Crystal  Space group  System  lab value  Method  Volume per atom [Å^3/atom]
rhombohedral ZnAlPSe  #160  -  -  PBEsol  21.2
Sn2SSeTe2  R3m  -  -  rVV10  29.0
double perovskite tricalcium tungstate  -  -1.2% isotropic strain within the (100) plane  unstrained Ca3WO6 (P21/c): volume 12.91 Å³/atom (diffraction)  PET-OMat-S (machine-learned potential)  13.2
rhombohedral ordered Mg$_{0.8}$Cd$_{0.2}$Te  #160  -  -  LDA  33.2
PbZn3TeSSe2  Cm  -  -  OFR2  25.1
rhombohedral Ta$_2$Nb$_3$V  #166  -  -  r2SCAN  17.6
orthorhombic ordered Sc$_{0.875}$Al$_{0.125}$N  #65  -  -  r2SCAN  11.0
monoclinic MgV$_2$S$_6$  #12  +3% isotropic strain within the (001) plane  -  PBEsol  22.9
rhombohedral H$_3$SBr  #160  [1-100] axis strained uniaxially by +3%  -  rVV10  15.3
tetragonal Ta$_5$Rh  #123  -  -  HSE06  17.3
monoclinic lutetium sesquiselenide  #15  -  -  r2SCAN+SOC  26.9
rhombohedral BaRh$_2$As  #166  -  -  SG4  21.4
monoclinic Cu$_3$Sn$_4$  #12  -  -  LDA  18.9
CaCd2ZnTe4  R3m  -  -  PET-OMat-S+D3(BJ) (machine-learned potential)  34.8
tetragonal ordered Ba$_{0.5}$Ca$_{0.5}$  #123  -  -  BLYP  51.3
rhombohedral Be$_3$Cd$_2$Zn$_2$Se$_7$  #160  -  -  optB86b-vdW  22.0
tetragonal CaSn$_2$Sb  #123  -  -  PBEsol  26.1
CdZn3SeTe3  Amm2  -  -  PBEsol+D3(BJ)  26.9
orthorhombic ScGaAl$_2$N$_4$  #25  +3% isotropic strain within the (001) plane  -  PBEsol  11.8
monoclinic LaNi  #11  -  -  HSEsol  22.0
tetragonal BaNi$_2$P$_2$  #139  at 4.5 gigapascals  -  PBEsol  16.8
rhombohedral Be$_2$Zn$_3$Se$_4$Te  #160  -3% isotropic strain within the (11-20) plane  -  r2SCAN+D4  20.6
hexagonal nickel monoaluminide  #191  -  NiAl (Pm-3m): volume 11.96 Å³/atom (diffraction)  MACE-MPA-0 (machine-learned potential)  14.2
MgCd2Te3  Cmc21  -1.5% uniaxial strain along [001]  -  r2SCAN  34.6
tetragonal ordered Mg$_{0.2}$Cd$_{0.8}$Te  #119  -3% isotropic strain within the (001) plane  -  r2SCAN  34.2
tetragonal LaRh$_2$Si$_2$N  #139  +4.5% isotropic strain within the (100) plane  -  OFR2  16.3
ScNb2B4  Immm  -  -  PET-OMAD-S (machine-learned potential)  10.5
orthorhombic Al$_3$BP$_4$  #38  -  -  SG4  17.9
orthorhombic CsS  #71  -  volume 43.97 Å³/atom (diffraction)  PBEsol+D3  40.3
monoclinic Rb$_2$ZrClI$_3$Br$_2$  #8  [001] axis strained uniaxially by +3%  -  r2SCAN  39.7
SrHOBr  P63mc  -  -  vdW-DF2  21.5
CdZn3Se2Te2  Cm  +3.6% biaxial strain in the (001) plane  -  PBEsol  27.4